DFT results

## C7Ta6W (space group C2/m), (001) surface, 13.9 Å film
DFT-HSE06 results
density of states within about 0.2 eV of the Fermi energy: 0.241 states/eV per atom

## Br6Fr2Nb (space group Fm-3m)
DFT-r2SCAN results
lattice parameter a: 10.99 angstrom
density ρ: 5.088 g cm⁻³
nearest-neighbor distance averaged over all atoms: 2.875 angstrom
minimum distance between any two atoms: 2.585 angstrom

## WMo14Al (space group P4/mmm)
HISS results
density of states within about 0.4 eV of the Fermi energy: 0.421 states/eV per atom

## Ca2HgSn (space group Fm-3m), (110) surface, 13.3 Å film
DFT-r2SCAN results
surface energy γ: 0.7 J m-2

## Mn2RhSe8V (space group P-1)
r2SCAN+rVV10 results
calculated bandgap: 0.0 eV

## Cd2Te3Zn (space group C2), (100) surface, 6.7 Å film
GAM results
ionization potential (IP): 5.2 eV

## Pb3Se2Te (space group P-3m1)
DFT-r2SCAN results
ΔE_f: -0.6 eV per atom

## AgCl5Na4 (space group C2/m), Se_Cl (site 2 of 3), 1 in 15
DD-PBE0 results
calculated energy separation between the highest filled and lowest empty states: 3.199 eV
total spin moment per cell: 1 μ_B
maximum atom-resolved spin moment: 0.521 μ_B

## wurtzite CdS (space group P63mc), W substituting for Cd, 1 in 18
optB88-vdW results
remark: doubtful: the moment doesn't fit the electron count, so bands are partly filled on this k-mesh
total spin moment per cell: 0.537 μ_B
maximum atom-resolved spin moment: 0.340 μ_B

## CrHfPt6 (space group P4/mmm), Nb_Hf, 1 in 4
DFT-r2SCAN results
density of states within about 0.4 eV of the Fermi energy: 0.776 states/eV per atom
spin polarisation of the electronic states near the Fermi level: 45.15 %
total spin moment per cell: 13.19 μ_B
maximum atom-resolved spin moment: 3.433 μ_B

## FeGa3 (space group P4_2/mnm), Be_Ga (2-fold site), 1 in 24
SevenNet-l3i5 (machine-learned potential) results
energy of substitution: 0.8 eV

## Ga2Mg6Pt (space group P-62m), Cu_Pt, 25% Cu
r2SCAN+rVV10 results
density of states within about 0.4 eV of the Fermi energy: 0.321 states/eV per atom

## Rh5Sn (space group Cmmm), (010) surface, 17.4 Å film
N12 results
remark: doubtful: it includes the strain energy of another functional's geometry
surface energy γ: 2.6 J m-2

## EuGa4 (space group I4/mmm), (100) surface, 6.5 Å film
DFT-PBEsol results
workfunction: 4.1 eV

## NbSi2Ta2 (space group P4/mbm)
PET-OMAD-S (machine-learned potential) results
elastic constant C44: 120.3 GPa
Poisson's ratio (Hill): 0.264
longitudinal wave velocity of the polycrystalline aggregate: 5.546 km s⁻¹
polycrystalline transverse sound velocity: 3.140 km s⁻¹
elastic-constant Debye temperature T_D: 416.9 K

## AgPtZr4 (space group P4/mmm), neutral Ag_Zr (14-fold site), 24-atom cell
DFT-r2SCAN results
average outward displacement of the defect's nearest neighbors: -0.024 angstrom
greatest distance moved by any host atom: 0.174 angstrom

## O2Ti-II
PBEsol+SOC results
calculated max. energy gap near E_F: 2.616 eV
calculated energy separation between the highest filled and lowest empty states: 2.616 eV
experimental value: O2Ti (Pbcn): optical gap = 3.18 eV (nanostructure, roughly, taken as an indirect gap, at an unstated temperature, by EELS and diffuse reflectance, on a nanocrystalline powder)

## Fe3ZnC (space group Pm-3m)
PBEsol+DMFT results
largest paramagnetic-state d-shell local moment at long times: 1.217 μ_B
maximum equal-time d-shell moment: 2.049 μ_B

## EuH2 (space group Pnma)
DFT-HSE06 results
magnetic moment per atom: 2.3 Bohr magnetons per atom

## Co5NiV2 (space group I4/mmm)
SevenNet-l3i5 (machine-learned potential) results
polycrystalline transverse sound velocity: 3.176 km s⁻¹
elastic-constant Debye temperature T_D: 478.5 K

## O11Ta2W2 (space group R-3m), 2D form, 2 layers
DFT-PBEsol results
ionization potential (IP): 8.9 eV

## MgAu8Al2 (space group P-1), Ga substituting for Al, 1 in 6
DFT-HSE06 results
density of states within about 0.4 eV of the Fermi energy: 0.207 states/eV per atom

## CTi2 (space group P-3m1), neutral Ti_i, 27-atom cell
r2SCAN+rVV10 results
density of states within about 0.4 eV of the Fermi energy: 0.815 states/eV per atom

## MoO6TaV2 (space group P1), N_O (site 2 of 2), 1 in 18
SOGGA results
remark: doubtful
calculated energy separation between the highest filled and lowest empty states: 0.027 eV

## CMo2Si (space group P-6m2), (11-20) surface, 5.9 Å film
MS-B86bl results
remark: doubtful: it includes the strain energy of another functional's geometry
surface energy γ: 2.4 J m-2

## AsLiSr (space group Pnma), (010) surface, 11.2 Å film
DFT-HSE06 results
calculated bandgap: 1.5 eV

## scheelite GeHfO4
DD-RSH-CAM results
calculated max. energy gap near E_F: 7.617 eV
calculated energy separation between the highest filled and lowest empty states: 7.617 eV

## CuHf4Zn3 (space group P4/mmm), (110) surface, 11.4 Å film
DFT-PBEsol results
surface energy γ: 1.9 J m-2

## HgMg2S4Zn (space group P3m1)
PET-MAD-S 1.6+D3(BJ) (machine-learned potential) results
elastic constant C44: 16.87 GPa
Poisson's ratio (Hill): 0.357
longitudinal wave velocity of the polycrystalline aggregate: 4.654 km s⁻¹
polycrystalline transverse sound velocity: 2.192 km s⁻¹
elastic-constant Debye temperature T_D: 260.6 K

## LaMg2Zn4 (space group I4/mmm), (100) surface, 3.5 Å film
BEEF-vdW results
density of states within about 0.2 eV of the Fermi energy: 1.001 states/eV per atom

## Ta3Nb2 (space group I4/mmm), neutral Nb-on-Ta antisite (next to 8 Nb), 25-atom cell, Nb-rich
DFT-r2SCAN results
E_f: 0.0 eV

## TeTi (space group Pnma), (010) surface, 11.0 Å film
HISS+SOC results
remark: doubtful
calculated lowest direct bandgap: 0.691 eV